beta-gallium nitride, (110)-oriented surface, d_slab = 6.3 Å; PBE0@PBE; calculated energy gap: 3.64 eV; vs measured: bulk GaN (zincblende, F-43m): band gap 3.3 eV (0 K)
SnSiC2 [#115]; hybrid DFT (HSE06); calculated energy gap: 1.89 eV
YNbO4 [P2/c]; DFT (PBE); calculated energy gap: 3.42 eV; vs measured: YNbO4 (C2/c): optical gap 4.4 eV (luminescence excitation spectrum)
zinc-blende beryllium selenide [#216]; DFT (PBE); calculated energy gap: 2.67 eV; vs measured: band gap 4.0 eV
Zr4As5P3 [#6]; DFT (PBEsol); calculated energy gap: 0.00 eV
chalcopyrite copper aluminum disulfide [#122]; HSEsol; calculated energy gap: 2.92 eV; vs measured: band gap 3.49 eV (chalcopyrite)
TiTaSi4 [F222], (110) surface, 4.1 Å film; AM05; calculated energy gap: 0.00 eV
NbWS2Se2 [#8], 2D sheet, 1 ML; DFT (r2SCAN); calculated energy gap: 0.00 eV
high-temperature clinoenstatite (magnesium metasilicate) [#15], (001)-oriented surface, d_slab = 7.4 Å; HSE06@PBE; calculated energy gap: 4.93 eV; vs measured: bulk MgSiO3 (enstatite, Pbca): band gap 8.8 eV (300 K, normal-incidence specular reflectance)
InGaSe2 [#8], 2D sheet, 2 layers thick; HSE06@PBE; calculated energy gap: 1.90 eV
CsI, (001) film, about 12 Å thick, with Ag for the outermost Cs; HSE06@PBE; calculated energy gap: 1.85 eV
cesium tin bromide (CsSnBr3) [#166]; HSE06@PBE; calculated energy gap: 1.05 eV
IGZO (InGaZnO4) [#160]; HSE06+D3(BJ)-ATM; calculated energy gap: 2.79 eV; vs measured: InGaZnO4 (R-3m): band gap 3.27 eV (powder, optical gap)
ScGaAs2 [#156]; DFT (PBE); calculated energy gap: 0.73 eV
diamond-cubic germanium, (111)-oriented surface, 10.0 Å film with H-terminated surfaces; DFT (r2SCAN); calculated energy gap: 0.59 eV
MgZnO2 [#166], (11-20)-oriented surface, d_slab = 6.1 Å; DFT-LDA; calculated energy gap: 0.88 eV; vs measured: Mg0.5Zn0.5O (alloy): band gap 4.5 eV (film, metastable solid solution)
CoPt2Ni3 [#12], (100)-oriented surface, d_slab = 19.2 Å; DFT (PBE); calculated energy gap: 0.00 eV
TaWMo, (100) film, about 8 Å thick (on the ordered crystal's own axes), with Re for the outermost Mo; DFT (PBEsol); calculated energy gap: 0.00 eV
BN, (110) film, about 8 Å thick, with Ga for the outermost B; revPBE; calculated energy gap: 0.00 eV
2H-silicon carbide, (11-20)-oriented surface, 6.2 Å film with H-terminated surfaces; DFT (PBE); calculated energy gap: 3.43 eV; vs measured: bulk SiC (2H, P63mc): band gap 3.2 eV
MoPtNi [Imm2], (100) surface, 5.4 Å film; DFT (r2SCAN); calculated energy gap: 0.00 eV
CsRbZrF6 [#156]; DFT (r2SCAN); calculated energy gap: 7.59 eV
HfZrSn2Se8 [C2]; DFT (PBEsol); calculated energy gap: 0.84 eV
selenium (Se) [#5]; DFT (r2SCAN); calculated energy gap: 0.50 eV; vs measured: Se (hexagonal tellurium structure): band gap 1.8 eV (298 K)